Simulation summary

According to SCAN, VKS<sub>2</sub> (R3m, no. 160) has a highest spin magnetic moment among all atomic sites of 1.868 μB. At the LDA level, Fe (iron) (Fm-3m, no. 225) (remark: doubtful) shows a highest spin magnetic moment among all atomic sites of 0.000 μB. Experiment gives Fe (γ (fcc), Fm-3m) an ordered moment of 0.7 μB (for Fe, approximate, metastable γ-Fe at low temperature). At the r2SCAN level, Y5Mo2O12 (C2/m) (+3% uniaxial strain along [100], other dimensions held) shows a highest spin magnetic moment among all atomic sites of 0.341 μB, a strain energy per atom of 10.28 meV atom⁻¹ and a uniaxial normal stress (compression negative) of 8.527 GPa. At the PBEsol level, MnBAsO (Pmc21) (at 6 GPa) shows a highest spin magnetic moment among all atomic sites of 3.164 μB. At the HSE12s level, MgV2O4 (Cmcm) (spins ferromagnetic) shows a highest spin magnetic moment among all atomic sites of 1.643 μB. Experiment gives MgV2O4 (tetragonally distorted spinel, I-4m2) an ordered moment of 0.47 μB (for V, neutron diffraction). According to HSE06, Ga<sub>5</sub>OsU (P4/mmm, no. 123) has a highest spin magnetic moment among all atomic sites of 2.257 μB. According to HSE06, ZnNiCoO<sub>4</sub> (Imma, no. 74) (under 5 GPa pressure) has a highest spin magnetic moment among all atomic sites of 0.874 μB. According to r2SCAN, Cu<sub>3</sub>Ag<sub>2</sub>Ru (P3m1, no. 156) (remark: doubtful) has a highest spin magnetic moment among all atomic sites of 1.066 μB. According to HSE06, Mn<sub>6</sub>Te<sub>5</sub>S (R32, no. 155) (remark: not the ground state; doubtful: it relaxed to a cell whose proportions differ from the given one's by over 8%) has a highest spin magnetic moment among all atomic sites of 4.675 μB. According to PBEsol, NiPtCo<sub>4</sub>Fe<sub>4</sub> (Amm2, no. 38) (under 5 GPa pressure) has a highest spin magnetic moment among all atomic sites of 2.570 μB. At the r2SCAN level, SnCr<sub>2</sub>NiO<sub>6</sub> (R3, no. 146) (under biaxial strain of -1.5% in the (11-20) plane) shows a highest spin magnetic moment among all atomic sites of 2.895 μB, a strain energy per atom of 5.487 meV atom⁻¹ and an avg. in-plane stress (+ = tension) of -5.434 GPa. At the LDA level, Ag2FeCuP2O8 (P-4) shows a highest spin magnetic moment among all atomic sites of 3.729 μB. According to MVS, K3CeAs2S8 (P21/c) (on the lattice of K3CeP2S8) has a highest spin magnetic moment among all atomic sites of 1.053 μB. According to r2SCAN-L, Cu<sub>3</sub>SrO<sub>4</sub> (Cmmm, no. 65) has a highest spin magnetic moment among all atomic sites of 0.482 μB. At the PBEsol level, tetragonal potassium manganese fluoride (I4/mcm, no. 140) (-3% strain applied along the [001] axis) (remark: not the ground state) shows a highest spin magnetic moment among all atomic sites of 4.559 μB, a magnetocrystalline anisotropy energy (positive for an easy axis) of 0.002 meV atom⁻¹, a MAE per unit volume (positive for easy-axis anisotropy) of 0.026 MJ/m³, a m<sub>L</sub> (most magnetic element) of 0.000 μB, a strain energy per atom of 4.390 meV atom⁻¹ and a uniaxial normal stress (compression negative) of -3.185 GPa. Experimentally, unstrained KMnF3 (Pnma) has an ordered moment of 4.8 μB (for Mn, 10 K, neutron powder diffraction). According to WC, NiMnGe (P6<sub>3</sub>/mmc, no. 194) (AFM ↑↓↑↓) has a highest spin magnetic moment among all atomic sites of 2.891 μB and a relative total energy (ferromagnetic start = 0) of 78.42 meV per Mn atom. According to HSE06, rutile vanadium dioxide (P4<sub>2</sub>/mnm, no. 136) (-2.25% [110] uniaxial strain, lateral dimensions fixed) has a highest spin magnetic moment among all atomic sites of 0.891 μB. At the MGGAC level, Tl2VI5Br (I4mm) shows a highest spin magnetic moment among all atomic sites of 1.352 μB. According to ωB97X, MnSrSO<sub>6</sub> (P312, no. 149) has a highest spin magnetic moment among all atomic sites of 2.858 μB. According to r2SCAN+rVV10, Re2Pt2Se5Te3 (P3m1) (remark: doubtful) has a highest spin magnetic moment among all atomic sites of 2.022 μB. According to r2SCAN+SOC, β-MnO2 (P42/mnm) has a highest spin magnetic moment among all atomic sites of 2.682 μB and a maximum absolute local orbital moment of 0.017 μB. Measurements on MnO2 (P42/mnm) find an ordered moment of 2.34 μB (rutile, for Mn, neutron scattering). At the LDA level, In<sub>2</sub>MoNaF<sub>6</sub> (P4/mmm, no. 123) (P4/mmm atomic arrangement with 67% mixed pairs) shows a highest spin magnetic moment among all atomic sites of 2.332 μB. At the r2SCAN level, MnTe (P63/mmc) (+2% biaxial strain in the (0001) plane, other dimensions held) shows a highest spin magnetic moment among all atomic sites of 4.188 μB. Experimentally, unstrained MnTe (hexagonal NiAs type, P63/mmc) has an ordered moment of 4.8 μB (for Mn, neutron diffraction). According to AM05, VS (Cmcm) (on the lattice of VSe) has a highest spin magnetic moment among all atomic sites of 2.158 μB.